1. Ba5C12K4Pt4Zn4 (space group #164), spin polarisation off: r2SCAN+rVV10 mean atomic volume 23.0 Å³ per atom
2. Al2SeS (space group R3m): r2SCAN mean atomic volume 24.3 Å³ per atom
3. C8ErMo15 (space group #1): PBEsol mean atomic volume 12.5 Å³ per atom
4. Ge3Lu2ScY2 (space group #166): r2SCAN mean atomic volume 23.2 Å³ per atom
5. N8O2Ti9 (space group #12): r2SCAN mean atomic volume 9.8 Å³ per atom
6. C10InN20Zn9 (space group #1): r2SCAN mean atomic volume 13.4 Å³ per atom
7. Al47Si16Sr (space group #139): r2SCAN mean atomic volume 15.8 Å³ per atom
8. Sr2ZrGeO6 (space group I4/m): r2SCAN mean atomic volume 12.4 Å³ per atom
9. Cu6MnSb6SiF42 (space group R-3): r2SCAN mean atomic volume 14.1 Å³ per atom
10. BiCs3O3 (space group #198): r2SCAN+rVV10 mean atomic volume 27.2 Å³ per atom
11. Sc10Zr5Ru10Ag9Ga (space group I4): PBEsol mean atomic volume 17.0 Å³ per atom
12. Cu2La2Ru (space group #63): r2SCAN mean atomic volume 21.9 Å³ per atom
13. BaBiF6Rb (space group #174): r2SCAN+U mean atomic volume 16.4 Å³ per atom
14. Ba3F11Ta (space group #69): r2SCAN+rVV10 mean atomic volume 16.1 Å³ per atom
15. Ni7Si (space group #225): r2SCAN mean atomic volume 10.5 Å³ per atom
16. Al7Cu3O12 (space group #162): r2SCAN mean atomic volume 9.5 Å³ per atom
17. Li4YMgN3 (space group C222): r2SCAN mean atomic volume 11.5 Å³ per atom
18. Ca2MgSnTe4 (space group #166): r2SCAN+rVV10 mean atomic volume 30.6 Å³ per atom
19. CsPt2In3 (space group P-3m1): r2SCAN+rVV10 mean atomic volume 27.2 Å³ per atom
20. OsP4Ru3 (space group #6): r2SCAN mean atomic volume 13.6 Å³ per atom
21. Hf4N5Zr2 (space group #12): r2SCAN mean atomic volume 12.8 Å³ per atom
22. CoGa12Ni23Sb12 (space group #12): r2SCAN+rVV10 mean atomic volume 15.3 Å³ per atom
23. O4PdTa (space group #65): r2SCAN mean atomic volume 11.8 Å³ per atom
24. MnNi12Si12 (space group Pmmm): r2SCAN mean atomic volume 12.1 Å³ per atom
25. CeHf2ON3 (space group Pnma): r2SCAN mean atomic volume 13.1 Å³ per atom
26. F12Mg4Pt (space group #18): r2SCAN mean atomic volume 11.9 Å³ per atom
27. TiV9O25 (space group P1): r2SCAN+U mean atomic volume 13.0 Å³ per atom
28. Cu31O48Y (space group #146): r2SCAN+U mean atomic volume 9.7 Å³ per atom
29. Sc2ZrTi2N5 (space group Immm), no spin: r2SCAN mean atomic volume 10.7 Å³ per atom
30. NaPrTe2 (space group #227): r2SCAN+rVV10 mean atomic volume 33.3 Å³ per atom; vs measured: volume 33.19 Å³/atom (diffraction)
31. byströmite (MgO6Sb2): r2SCAN+rVV10 mean atomic volume 11.1 Å³ per atom; vs measured: volume 10.97 Å³/atom (diffraction)
32. FeMgO2 (space group #141): r2SCAN mean atomic volume 9.6 Å³ per atom